Calculated properties

| Crystal | Space group | Case | Functional | Remark | Result | experiment |
|---|---|---|---|---|---|---|
| Na2ScBiS4 | P2/m | - | AK13 | - | theoretical minimum vertical band gap 2.468 eV | - |
| rhombohedral antimony telluride | R-3m | +0.8% uniaxial deformation along [1-100] | rVV10 | without LO-TO splitting | highest Γ-point phonon frequency 154 cm-1 | unstrained Sb2Te3 (rhombohedral, R-3m): highest zone-centre phonon 165 cm⁻¹ (Raman spectroscopy) |
| CdZn2Te3 | P3m1 | 1.5 GPa | r2SCANh | - | theoretical band gap E_g 2.01 eV | - |
| Mg2Cd4S3Se3 | P3m1 | at 3 GPa | r²SCAN | - | volume per atom 24.9 Å³ per atom | - |
| KBeSb | P-6m2 | - | QSGW | - | theoretical band gap E_g 1.76 eV | - |
| Ba2ZrS2Te2 | I4/mmm | - | DFT-LDA | doubtful: it includes the strain energy of another functional's geometry | E_f -1.82 eV atom⁻¹ | - |
| B3PAsSb | P3m1 | -2.25% (0001) biaxial strain | GGA-PBEsol | - | volume per atom 13.7 Å³ per atom | - |
| Y3Co2Ga | P4/mmm | -2.25% (001) biaxial strain | r2SCAN+rVV10 | - | density of states within about 0.2 eV of the Fermi energy 0.483 states/eV per atom; spin polarization near E_F -4.14 %; maximum local spin moment 1.454 μ_B | - |
| SnCGeSi5 | Pmm2 | - | r²SCAN | - | d_max from Ge to its first coordination shell 2.376 Å | - |
| HfNi2Si2 | I4/mmm | in the TiNi2Si2 lattice | r²SCAN | - | wavenumber of the lowest-lying optical phonon at the Brillouin zone centre (negative if imaginary) 149.7 cm-1 | - |
| HfAuAgZn | F-43m | in the HfAuCuZn lattice | r²SCAN | without LO-TO splitting | highest Γ-point phonon frequency 167 cm-1 | - |
| C2V3Mo | P-3m1 | - | OFR2 | - | E_f -0.48 eV atom⁻¹ | - |